Calculations on As2O2BrI [P4mm] with PBE+D3 (remark: without LO-TO splitting) yield a top zone-centre optical mode of 459 cm^-1.
With SCAN, we obtain for orthorhombic KNbO3 an E_form of -2.73 eV atom⁻¹. Experimentally, it has a formation enthalpy of -1336 kJ/mol, or -2.769 eV/atom (orthorhombic perovskite, powder, 298 K, oxide melt solution calorimetry with thermochemical cycle).
Calculations on In4Al3P3As4 [R3m] (+1% biaxial strain in the (0001) plane) with DFT-PBEsol yield a volume per atom of 25.0 Å3/atom.
With HSE06@PBE, we obtain for Na2BiSbO6 [R3] (+2% biaxial strain in the (0001) plane) a calculated band gap E_g of 2.55 eV.
Calculations on MgLaYO4 [I4mm] with SCAN yield a calculated band gap E_g of 3.23 eV.
Calculations on SnSi7 [R3m] (on the lattice of GeSi7) with DFT-PBE yield a near-Fermi-level density of states (DOS, window half-width ≈ 0.2 eV) of 0.095 states/eV per atom.
With PBE+D3(BJ), we obtain for CaCO3 [Pnma] (+2% biaxial strain in the (010) plane, other dimensions held) a m_e* of 1.43 m_0.
With rigid-ion Morse (force field), we obtain for Mg3Zn2O5 [C2/m] (+3% uniaxial strain along [001]) a strain energy of 7.315 meV per atom and a tension-positive uniaxial stress of 8.469 GPa.
With PET-MAD-S 1.6 (machine-learned potential), we obtain for NaCl-type GaTe (remark: doubtful: it includes the strain energy of another functional's geometry) a relative total energy (P-6m2 phase taken as zero) of 216.4 meV per atom.
With DFT-PBE, we obtain for double perovskite MgLa2TiO6 (at 3 GPa) a m_e* of 2.17 m_0.
Calculations on La2PtSi6 [Amm2] with DFT (r2SCAN) (remark: doubtful: it includes the strain energy of another functional's geometry) yield an E_form of -0.54 eV atom⁻¹.
Calculations on Zr3HfO8 [P-4m2] with DFT-PBEsol yield a volume per atom of 11.0 Å3/atom.
Calculations on a two-dimensional (2D) nanosheet of InGaS2 (+1% uniaxial strain along a shortest lattice vector) with DFT-PBEsol yield an electron affinity of 4.37 eV.
Calculations on LiMnO2 [R3m] with TPSS (remark: not the ground state) yield a magnetic moment per atom of 1.00 Bohr magnetons per atom.
Calculations on CoNiSi4 [P4/mmm] (at 6 GPa) with CHGNet 0.3.0 (machine-learned potential) yield a lowest ω_opt(Γ) (< 0 if imaginary) of 53.33 cm^-1.
With DFT (LDA), we obtain for HfNbSe4 [P2/m] (remark: doubtful: it includes the strain energy of another functional's geometry) an E_form of -1.07 eV atom⁻¹.